Computed values

Q: What does BLYP give for TiMn₂ Laves phase?
A: The formation energy is -0.26 eV per atom.
Experimentally, it has a formation enthalpy of -86.75 kJ/mol, or -0.2997 eV/atom (298 K, drop calorimetry).

Task: estimate the r2SCAN+rVV10 result for HgCdSBr (Cmmm).
Answer: formation energy -0.34 eV per atom

Task: estimate the r2SCAN0 result for chalcopyrite silver gallium ditelluride.
Answer: formation energy -0.45 eV per atom
As measured, it has a formation enthalpy of -140.2 kJ/mol.

Task: estimate the r²SCAN result for NaH3Se2O6 (P21/c).
Answer: formation energy -1.08 eV per atom
As measured, it has a formation enthalpy of -1316.6 kJ/mol, or -1.1372 eV/atom (single crystal, 298.15 K, solution/reaction calorimetry).

Task: estimate the vdW-DF-cx result for K₂CuIn₃Se₆ (C2/c).
Answer: formation energy -0.72 eV per atom

Q: What does GGA-PBE give for zinc-blende ZnSe?
A: The formation energy is -0.71 eV per atom.
Measurements on it find a formation enthalpy of -163 kJ/mol (298 K).

Task: estimate the vdW-DF2 result for B2 YAu (Pm3̄m).
Answer: formation energy -0.97 eV per atom

Q: What does r2SCANh give for LaIn₃ (Pm3̄m)?
A: The formation energy is -0.62 eV per atom.
In experiments on LaIn3 (Pm-3m), the formation enthalpy is -0.542 eV/atom (AuCu3 type, 298 K, calorimetry).

Task: estimate the GGA-PBE result for dilithium tungstate-I.
Answer: formation energy -2.30 eV per atom
In experiments on it, the formation enthalpy is -1603.7 kJ/mol (hexagonal, 298 K).

Task: estimate the GGA-PBE result for tetragonal CsPb2Br5 (I4/mcm).
Answer: formation energy -1.17 eV per atom

Q: What does MS2 give for PrRu4P12 (Im-3)?
A: The formation energy is -0.66 eV per atom.

Task: estimate the optB86b-vdW result for lanthanum magnesium titanate (La₂MgTiO₆) (P2₁/c).
Answer: formation energy -3.49 eV per atom

Task: estimate the r2SCAN, corrected for spin-orbit coupling result for hexagonal trisodium antimonide (P6₃/mmc).
Answer: formation energy -0.58 eV per atom
When it is measured, the formation enthalpy is -219.5 kJ/mol (298 K).

Q: What does r2SCANh give for AgCd2GaS4 (Pmn21)?
A: The formation energy is -0.76 eV per atom.

Q: What does r²SCAN give for CsBi₃Se₅ (Pnma)?
A: The formation energy is -0.67 eV per atom.

Task: estimate the PET-OMat (a learned potential that was trained on PBE), at its own relaxed structure and not DFT's result for SnF4 (I4/mmm).
Answer: formation energy -2.34 eV per atom
Measurements on it find a formation enthalpy of -1188 kJ/mol (298.15 K).

Q: What does vdW-DF3-opt2 give for blue gold (AuIn₂)?
A: The formation energy is -0.23 eV per atom.
As measured, AuIn2 (Fm-3m) has a formation enthalpy of -18 kcal/mol (298.15 K).

Task: estimate the r2SCANh result for defect pyrochlore silver metaantimonate.
Answer: formation energy -1.16 eV per atom

Q: What does RPBE give for disilver tungstate (Ag₂WO₄) (Pnn2)?
A: The formation energy is -1.17 eV per atom.
In experiments on Ag2WO4 (phase not stated), the formation enthalpy is -965.71 kJ/mol.

Task: estimate the rVV10 result for Ag₂In₂GeSe₆ (Cc).
Answer: formation energy -0.31 eV per atom

Task: estimate the rev-vdW-DF2 result for β-silver monoiodide.
Answer: formation energy -0.18 eV per atom
As measured, it has a formation enthalpy of -62 kJ/mol, or -0.32 eV per atom (at 298 K, from a thermochemical table).

Task: estimate the revTPSS result for D8m pentamolybdenum trisilicide.
Answer: formation energy -0.49 eV per atom
As measured, it has a formation enthalpy of -66 kcal/mol, or -0.358 eV/atom (298 K).

Q: What does HSE give for o-silicon monophosphide?
A: The formation energy is -0.19 eV per atom.
Experiment gives SiP (Cmc21) a formation enthalpy of -62 kJ/mol (298 K, relative to white phosphorus).

Task: estimate the revPBE+D3 result for B1 rubidium hydride.
Answer: formation energy -0.23 eV per atom
When RbH (Fm-3m) is measured, the formation enthalpy is -52.3 kJ/mol (powder, tabulated standard enthalpy of formation).